DFT results

We ran HSE06 on V<sub>3</sub>Al (P4/mmm) and found that its density of states within about 0.2 eV of the Fermi level is 0.549 states/eV per atom and its mean Fermi velocity is 3.305 10⁵ m/s. When LaYCN<sub>2</sub>O<sub>2</sub> (P3m1) (at a pressure of 10 GPa) is calculated with SevenNet-l3i5 (machine-learned potential), the volume is 14.4 Å³/atom. We ran BEEF-vdW on InB<sub>2</sub>P<sub>2</sub>Sb (P3m1) and found that its theoretical band gap is 0.00 eV. Experiment gives unstrained Mg3V2O8 (Cmce) an optical gap of 3.85 eV (fundamental absorption boundary, optical absorption). We ran PBE0 on magnesium orthovanadate (Cmce) (ε_[001] = +2.4%, uniaxial) and found that its theoretical smallest direct gap is 5.747 eV. We ran AM05 on ordered PbHg<sub>0.5</sub>Zn<sub>0.5</sub>S<sub>2</sub> (P3m1) and found that its volume is 28.3 Å³/atom. When Ruddlesden-Popper barium orthostannate is calculated with LDA, the theoretical band gap is 2.62 eV. When ordered Ba<sub>2</sub>CdSb<sub>1.5</sub>P<sub>0.5</sub> (Cm) is calculated with PBEsol, the hole mass (harmonic mean over directions) is 0.328 m_e. We ran HSE06 on Al<sub>6</sub>P<sub>5</sub>As (C222) and found that its theoretical band gap is 2.16 eV. When TaMo<sub>2</sub>Ga (P4/mmm) is calculated with MS-PBEl, the energy of formation is -0.08 eV/atom. We ran r2SCAN on ordered Ge<sub>0.25</sub>Si<sub>0.75</sub> (I-42d) and found that its lattice constant a is 5.494 Å, its lattice constant c is 10.99 Å, its density is 3.143 g/cm³ and its mean distance to the nearest neighbour is 2.368 Å. We ran r²SCAN+D3(BJ) on Hf<sub>2</sub>PtTe<sub>6</sub> (P-3m1) and found that its lowest optical phonon at the zone centre (negative if imaginary) is 19.28 cm⁻¹. We ran PBEsol on MgRh<sub>3</sub>B (P6<sub>3</sub>/mmc) and found that its lowest optical phonon at the zone centre (negative if imaginary) is 65.60 cm⁻¹, its resistivity from phonons at 300 K (in the basal plane) is 36.16 μΩ cm, its resistivity from phonons at 300 K (along c) is 20.51 μΩ cm, its electron-phonon coupling constant λ is 0.446 and its electrons' mean free path at 300 K is 3.594 nm. When YSc2InN4 (I4/mmm) is calculated with PBEsol (remark: doubtful), the hole mass (harmonic mean over directions) is 0.435 m_e. Experiment gives Hf3N4 (I-43d) a band gap of 2.05 eV (soft X-ray absorption and emission spectroscopy). When cubic hafnium(IV) nitride is calculated with HISS+SOC, the theoretical smallest direct gap is 2.327 eV. We ran PBEsol on AgIBr<sub>6</sub> (Fm-3m) and found that its lowest optical phonon at the zone centre (negative if imaginary) is -32.75 cm⁻¹. When PdFe<sub>8</sub> (I4/mmm) is calculated with PBEsol (remark: without LO-TO splitting), the top optical phonon is 303 cm-1.